{"compound": "NaTaN2", "space_group": "R-3m, no. 166", "method": "DFT-PBEsol", "remark": "doubtful: it includes the strain energy of another functional's geometry", "formation energy from the elements [eV atom⁻¹]": -1.0}
{"compound": "WSTe", "space_group": "P-6m2", "method": "DFT (LDA)", "remark": "doubtful: the gap is so narrow that the bands may be crossed or inverted", "calculated E_g (direct) [eV]": 0.282}
{"compound": "GaNbS4", "space_group": "P2/m, no. 10", "system": "under biaxial strain of -1% in the (100) plane", "method": "PBE+D3(BJ)", "lattice parameter a [Å]": 5.543, "lattice constant b [Å]": 3.387, "lattice constant c [Å]": 6.119, "calculated density [g cm⁻³]": 4.208, "nearest-neighbor distance averaged over all atoms [Å]": 2.406, "smallest first-neighbour distance of gallium [Å]": 2.379}
{"compound": "LiGaO2 (lithium metagallate)", "space_group": "P4/mmm, no. 123", "system": "-0.8% [001] uniaxial strain", "method": "HSE06@PBE", "calculated E_g (direct) [eV]": 3.388, "lab value": "unstrained LiGaO2 (Pna21): band gap = 5.6 eV (powder, optical band gap)"}
{"compound": "Fe2Co4InSi", "space_group": "R-3m", "system": "+3% biaxial strain in the (0001) plane", "method": "DFT-PBE", "remark": "doubtful", "mean density of states in a window of roughly ±0.2 eV centred on E_F [states/eV per atom]": 0.352, "degree of spin polarisation around E_F [%]": 7.10}
{"compound": "Bi2TiAlO6", "space_group": "I4/m, no. 87", "system": "at 3 GPa", "method": "DFT-PBEsol", "volume per atom [Å³/atom]": 11}
{"compound": "SiC", "space_group": "P-6m2", "system": "+3.6% biaxial strain in the (0001) plane, other dimensions held", "method": "DFT (LDA)", "remark": "without LO-TO splitting", "maximum zone-center phonon frequency (no LO-TO splitting) [1/cm]": 899, "lab value": "unstrained SiC (3C (zinc blende), F-43m): highest zone-centre phonon = 797.5 cm⁻¹ (292 K, FTIR reflectance)"}
{"compound": "TiWN", "space_group": "Cmmm, no. 65", "method": "DFT-r2SCAN", "mean density of states in a window of roughly ±0.2 eV centred on E_F [states/eV per atom]": 0.604}
{"compound": "MgAs2TiS6", "space_group": "R3", "method": "PET-OMat-S (machine-learned potential)", "volume per atom [Å³/atom]": 22}
{"compound": "Pt4GeSi3", "space_group": "Pm, no. 6", "system": "+1.6% [010] uniaxial strain", "method": "CHGNet 0.3.0 (machine-learned potential)", "E(ε) − E(0) [meV atom⁻¹]": 0.466, "uniaxial stress σ (positive in tension) [GPa]": 0.720}
{"compound": "Al3GaAs4", "space_group": "P-43m, no. 215", "system": "under biaxial strain of +3% in the (111) plane", "method": "PBEsol+D3(BJ)", "remark": "doubtful", "electron effective mass m* [m_0]": 0.13}
{"compound": "FeCoPtNi", "space_group": "Pmmm, no. 47", "system": "(010) in-plane biaxial strain of +1.6%, no out-of-plane cell relaxation", "method": "DFT-PBEsol", "remark": "doubtful", "E(ε) − E(0) [meV atom⁻¹]": 9.070}
{"compound": "PbTiCl6", "space_group": "R3", "method": "PET-OMat-S+D3(BJ) (machine-learned potential)", "formation energy from the elements [eV atom⁻¹]": -1.7}
{"compound": "NbW3O8", "space_group": "C222, no. 21", "method": "DFT-PBEsol", "volume per atom [Å³/atom]": 11}
{"compound": "In6Se7", "space_group": "P21/m, no. 11", "system": "at 1 GPa", "method": "DFT-PBEsol", "lattice parameter a [Å]": 9.328, "lattice constant b [Å]": 4.037, "lattice constant c [Å]": 17.28, "calculated density [g cm⁻³]": 6.450, "nearest-neighbor distance averaged over all atoms [Å]": 2.708, "smallest first-neighbour distance of selenium [Å]": 2.645, "lab value": "In6Se7 (P21/m): a = 9.433, b = 4.068 Å (300 K, powder X-ray diffraction, on the paper's own axes)"}
{"compound": "LiLa4VO8", "space_group": "Cmmm, no. 65", "method": "DFT-r2SCAN", "calculated gap between occupied and unoccupied bands at the sampled k-points (may overestimate the band gap, reported as 0 below 0.1 eV) [eV]": 0.61}
{"compound": "GaSBr", "space_group": "Pmmn", "system": "-2.4% uniaxial strain along [010]", "method": "DFT (LDA)", "E(ε) − E(0) [meV atom⁻¹]": 2.843, "uniaxial stress σ (positive in tension) [GPa]": -1.732}
{"compound": "Hf2CN", "space_group": "Cm, no. 8", "method": "PET-OMat-S (machine-learned potential)", "energy per atom referenced to the C2/m atomic arrangement [meV atom⁻¹]": -5.412}
{"compound": "Ga4PAs3", "space_group": "I-42m, no. 121", "method": "DFT-PBE", "electron effective mass m* [m_0]": 0.03, "lab value": "GaP0.25As0.75 (alloy, F-43m): electron mass = 0.15 m_e (5.7e+18 carriers per cm³, 300 K, n-type, reflectivity and Faraday rotation)"}
{"compound": "cubic perovskite lead metastannate", "space_group": "Pm-3m, no. 221", "method": "DFT-PBE", "calculated density [g cm⁻³]": 8.838, "nearest-neighbor distance averaged over all atoms [Å]": 2.234, "lattice parameter a [Å]": 4.126, "average distance from the Pb site to its 12 nearest neighbors [Å]": 2.918, "lab value": "PbSnO3 (phase not stated): density = 8.1 g/cm³"}
{"compound": "Ge2SSe", "space_group": "Pmn21, no. 31", "method": "rev-vdW-DF2", "remark": "without LO-TO splitting", "maximum zone-center phonon frequency (no LO-TO splitting) [1/cm]": 291}
{"compound": "SnGe3SSe3", "space_group": "Pm, no. 6", "method": "rev-vdW-DF2", "volume per atom [Å³/atom]": 24}
{"compound": "Ga3AlN4", "space_group": "P3m1, no. 156", "system": "under biaxial strain of +1% in the (0001) plane", "method": "PET-MAD-S 1.6 (machine-learned potential)", "lowest zone-centre optic mode frequency (negative when imaginary) [1/cm]": 111.0}
{"compound": "CuPtS2", "space_group": "P-3m1, no. 164", "method": "PBE+rVV10L", "mean density of states in a window of roughly ±0.2 eV centred on E_F [states/eV per atom]": 0.495, "mean Fermi velocity ⟨v_F⟩ [10⁵ m/s]": 5.228}